Calculated properties

According to PBE, CsAuCuCl3 (Ama2) has a volume of 32.0 Å³/atom.
At the SevenNet-l3i5 (machine-learned potential) level, TaN (tantalum nitride) (P63/mmc) (-0.5% (11-20) biaxial strain) shows a volume of 10.7 Å³/atom. Measurements on unstrained TaN (P63/mmc) find a volume of 9.89 Å³/atom (diffraction).
At the r2SCAN level, GaAl3O6 (R3) shows a volume of 8.8 Å³/atom.
At the PBE level, AlTi2La3O9 (P-3m1) shows a volume of 12.0 Å³/atom.
At the PBE+U level, double perovskite OsNiCa2O6 shows a volume of 11.7 Å³/atom.
At the PBEsol level, Al8C3Si3 (Cm) (+2% (001) biaxial strain) shows a volume of 15.1 Å³/atom.
At the EAM (force field) level, CoNi2Al3 (P4/mmm) (-1% biaxial strain in the (001) plane) shows a volume of 11.4 Å³/atom.
According to r2SCAN, Pb2SeTe (Pm) has a volume of 32.3 Å³/atom.
According to PBE, Nb3W3C5 (Cm) (+0.8% biaxial strain in the (001) plane) has a volume of 11.8 Å³/atom.
According to r2SCAN, Ti3ZrSr4O12 (Pmmm) (+0.5% (010) biaxial strain) has a volume of 12.7 Å³/atom.
At the PBEsol level, InY2N3 (Immm) shows a volume of 13.8 Å³/atom.
At the PBE+D3 level, In4P2AsSb (R3m) (+1.6% biaxial strain in the (0001) plane) shows a volume of 29.9 Å³/atom.